Calculated properties

AlBF4 [I-42m] by TASK => calculated E_gap 5.0 eV
hexagonal ZrNiSb [P6₃mc] by HSE06 => calculated E_gap 0.0 eV
orthorhombic IrGe [Pnma], on the lattice of IrSi by PBEsol => calculated E_gap 0.0 eV; vs measured: unstrained IrGe (B13, MnP type, Pnma): band gap = 0 eV (a metal, no gap)
MnGa2O4 [P-3m1] by LDA+U (remark: not the ground state) => calculated E_gap 0.0 eV
VCoSi [P-62m] by AM05 => calculated E_gap 0.0 eV
hexagonal TaZrVN₃ [P6̄], on the lattice of TaNbVN3 by PBEsol => calculated E_gap 0.0 eV
rhombohedral Te₂As₂S [R3̄m] by evGW0@r2SCAN => calculated E_gap 0.9 eV
rhombohedral CaZn₂TeO₆ [R3] by HSE06 => calculated E_gap 3.9 eV
orthorhombic Cu₅Al₃ [Cmmm], on the lattice of Ag5Al3 by HSE06 => calculated E_gap 0.0 eV
trigonal InGaN₂ [P3m1], -3% uniaxial strain along [0001] by r2SCANh => calculated E_gap 1.5 eV; vs measured: In0.5Ga0.5N (alloy, wurtzite, P63mc): band gap = 1.75 eV (film, 295 K, optical absorption)
SnSi3Ge4 [Pm] by HSE06 => calculated E_gap 0.9 eV
chalcopyrite CuBS₂, +1% uniaxial strain along [110], other dimensions held by EV93 => calculated E_gap 1.9 eV; vs measured: unstrained CuBS2 (I-42d): band gap = 3.61 eV (powder, UV-Vis diffuse reflectance)
triclinic BaSrAl₄O₈ [P1] by HSE06 => calculated E_gap 5.9 eV
hexagonal LiBeAs [P6₃/mmc] by DD-RSH-CAM => calculated E_gap 2.0 eV
orthorhombic Al₅As₄Sb [Imm2] by vdW-DF3-opt2 => calculated E_gap 1.0 eV
ZrIr2In [P4/mmm] by vdW-DF3-opt1 => calculated E_gap 0.0 eV